According to Stillinger-Weber (force field), trigonal CdHgSeTe (No. 156) has a C44 of 17.76 GPa, a polycrystalline Poisson's ratio ν (Hill average) of 0.317, a polycrystalline P-wave velocity of 3.226 km s⁻¹, a transverse sound velocity vt of the polycrystalline aggregate of 1.671 km s⁻¹ and a θD from the mean sound velocity of 177.5 K.
According to PET-OMAD-S (machine-learned potential), trigonal CoRh2Al3 (No. 164) has a bulk modulus B of 188 GPa.
At the PBEsol+SOC level, HfNbC2 (P-6m2) shows a mean atomic volume of 12 Å³/atom.
In experiments on unstrained GaAs (F-43m), the band gap is 1.42 eV (300 K, bulk). According to GW (G0W0 from LDA), zinc-blende GaAs (No. 216) (-4.5% (111) biaxial strain, out-of-plane dimension fixed) has a theoretical direct band gap of 1.501 eV.
At the DFT (PBEsol) level, trigonal TiMoC (No. 156) shows a mean atomic volume of 12 Å³/atom.
As measured, LaNi2P2 (I4/mmm) has a Debye temperature of 426 K (ThCr2Si2-type body-centred tetragonal, ceramic, calorimetric, low-temperature heat capacity). At the PET-OMAD-S (machine-learned potential) level, tetragonal LaNi2P2 (No. 139) shows a C44 of 83.52 GPa, a polycrystalline Poisson's ratio ν (Hill average) of 0.263, a polycrystalline P-wave velocity of 5.438 km s⁻¹, a transverse sound velocity vt of the polycrystalline aggregate of 3.086 km s⁻¹ and a θD from the mean sound velocity of 414.9 K.
Experiment gives LuVO4 (I41/amd) a band gap of 3.87 eV (luminescence excitation spectra). At the PBE0 level, zircon-type LuVO4 (No. 141) shows a theoretical band-gap energy of 5.2 eV.
According to DFT (PBE), zinc-blende BN (+3.6% uniaxial deformation along [001]) has a strain energy Es of 16.82 meV per atom and a uniaxial stress (tension positive) of 25.87 GPa.